We ran r2SCAN on rhombohedral HfNbC (hafnium niobium carbide) (R3m) and found that its V/N is 15 Å3/atom. When tetragonal TaNbCo2SiGe (I-4) is calculated with PET-OMat-S (machine-learned potential), the VRH shear modulus G is 94.84 GPa, the VRH-averaged elastic modulus E is 244.4 GPa, the frequency of the highest optical mode at Γ in the computed cell is 344.9 cm⁻¹, the excess enthalpy over a mechanical mixture of P-4m2 TaNbCo2Si2 and P-4m2 TaNbCo2Ge2 is 0.030 meV/atom, the Poisson's ratio (Voigt–Reuss–Hill average) is 0.288 and the v_L (polycrystal) is 5.971 km s⁻¹. We ran HLE17 on tetragonal GdCuOSe (P4/nmm) and found that its largest single-site spin moment (m_max) is 6.605 μ_B. We ran PBEsol on rhombohedral Lu2N (lutetium nitride) (R-3m) and found that its product of resistivity and electron mean free path, averaged over directions is 13.73 10⁻¹⁶ Ω m², its basal-plane ρλ is 10.47 10⁻¹⁶ Ω m², its (ρλ)_c is 36.41 10⁻¹⁶ Ω m², its Poisson's ratio (Voigt–Reuss–Hill average) is 0.271, its v_L (polycrystal) is 3.917 km s⁻¹ and its transverse sound velocity v_t of the polycrystalline aggregate is 2.196 km s⁻¹. When tetragonal CdSn4Te5 (cadmium tin telluride) (I4) is calculated with vdW-DF3-opt1, the V/N is 31 Å3/atom. When NiAs-type titanium monoarsenide (+4.5% shear, axes [11-20] and [1-100]) is calculated with PBEsol+DMFT, the long-time d-shell moment in the paramagnet (maximum over sites) is 0.194 μ_B, the instantaneous d-shell moment (maximum over sites) is 1.607 μ_B and the quasiparticle mass renormalisation is 1.234. We ran r2SCAN on orthorhombic CoPdAgIn intermetallic (Pmmm) (+1.5% shear, axes [001] and [010]) (remark: without LO-TO splitting) and found that its highest Γ-point phonon frequency is 196 cm⁻¹. When Mg2Sc2Cu3Zn (P-4m2) is calculated with SG4, the theoretical energy gap is 0.0 eV. When orthorhombic MgCd3Se2Te2 (Cmm2) is calculated with revPBE0, the theoretical E_g (direct) is 2.452 eV. In experiments on unstrained Cd2ZnSe3 (alloy, P63mc), the band gap is 1.99 eV (295 K, photoluminescence). When orthorhombic Cd2ZnSe3 (cadmium zinc selenide) (Cmc2_1) (with the lattice vectors of Cd2ZnS3) is calculated with GW (G₀W₀@r2SCAN), the theoretical E_g (direct) is 2.224 eV. We ran HSE06+D3(BJ) on ZrSnS2Te2 (P3m1) (remark: without LO-TO splitting) and found that its highest Γ-point phonon frequency is 319 cm⁻¹. We ran PBEsol on trigonal RbCaSbCl6 (P312) and found that its V/N is 33 Å3/atom. We ran r2SCAN on LiTiIrSi (F-43m) and found that its frequency of the highest optical mode at Γ in the computed cell is 485.3 cm⁻¹. As measured, YCu4In (F-43m) has a Debye temperature of 330 K (calorimetric, relaxation calorimetry). When cubic YCu4In intermetallic (F-43m) is calculated with r2SCAN, the v_L (polycrystal) is 4.803 km s⁻¹, the transverse sound velocity v_t of the polycrystalline aggregate is 2.619 km s⁻¹ and the θ_D from elastic constants is 349.1 K. When rhombohedral ordered GaTe0.5Se0.5 (R3m) (+3% isotropic strain within the (0001) plane) is calculated with rev-vdW-DF2, the V/N is 29 Å3/atom. We ran PBEsol on K2CdGeCl6 (R3) and found that its V/N is 27 Å3/atom. When In5P3AsSb (R3m) is calculated with MS1 (remark: doubtful: it includes the strain energy of another functional's geometry), the ΔE_f is -0.2 eV/atom. We ran PBEsol on trigonal NaFeO6Cl (P312) and found that its magnetization M is 0.2 μB per atom. We ran rSCAN on trigonal Fe2Co3Sn intermetallic (P-3m1) and found that its density of states N(E) averaged over approximately E_F ± 0.2 eV is 0.214 states/eV per atom, its electron spin polarization in an energy window around E_F is 36.71 % and its largest single-site spin moment (m_max) is 3.134 μ_B. When rhombohedral SrAg6F8 (strontium silver fluoride) (R-3) (-1.5% strain applied along the [1-100] axis) is calculated with PET-MAD-S 1.6 (machine-learned potential), the V/N is 16 Å3/atom. We ran PBEsol on monoclinic KMgCuSe2 (potassium magnesium copper selenide) (P2/c) (under an applied pressure of 6 GPa) (remark: without LO-TO splitting) and found that its highest Γ-point phonon frequency is 399 cm⁻¹. We ran PBEsol+SOC on tetragonal Cu2Co2PtNi intermetallic (P4/mmm) and found that its density of states N(E) averaged over approximately E_F ± 0.4 eV is 1.183 states/eV per atom, its largest single-site spin moment (m_max) is 1.698 μ_B and its largest magnitude of the atomic orbital moment μ_L is 0.099 μ_B. We ran r2SCANh on orthorhombic BeHF (I2_12_12_1) (-1% isotropic strain within the (100) plane) and found that its theoretical E_g (direct) is 7.833 eV. We ran rVV10 on WC-type molybdenum monophosphide (+0.8% strain applied along the [1-100] axis) and found that its minimum optical phonon frequency ω_min at the Γ point (imaginary modes negative) is 378.6 cm⁻¹. We ran r2SCAN-L on monoclinic Sr2N2Cl (C2/c) (-3% isotropic strain within the (001) plane) and found that its density of states N(E) averaged over approximately E_F ± 0.2 eV is 0.446 states/eV per atom. We ran PBEsol on BeZn3STe3 (R3m) and found that its bulk modulus B_0 is 57 GPa. When cubic NbRu2Ge (niobium ruthenium germanide) (Fm-3m) (with the lattice vectors of HfRu2Ge) is calculated with r2SCAN, the average distance from each atom to its closest neighbor is 2.691 angstrom and the average of the 8 shortest interatomic distances from the Nb site is 2.691 angstrom. We ran HSE06 on Sc5Nb2O12 (C2/m) and found that its ΔE_f is -3.3 eV/atom. When orthorhombic CsBeBr2Cl (Cmc2_1) is calculated with MS2, the electron band mass is 0.40 mₑ. When hexagonal CsAgS (cesium silver sulfide) (P6_3/mmc) is calculated with PBEsol, the V/N is 28 Å3/atom. We ran r2SCAN+D3(BJ) on trigonal ReVS3Se (P3m1) and found that its crystal density is 6.548 g cm⁻³, its average distance from each atom to its closest neighbor is 2.381 angstrom, its a-axis lattice constant is 3.196 angstrom, its unit cell dimension c is 11.82 angstrom and its average of the 6 shortest interatomic distances from the Re site is 2.444 angstrom. We ran MACE-MPA-0 (machine-learned potential) on tetragonal Al4NSb3 (I-42m) (+4.5% strain applied along the [110] axis) and found that its minimum optical phonon frequency ω_min at the Γ point (imaginary modes negative) is 65.31 cm⁻¹.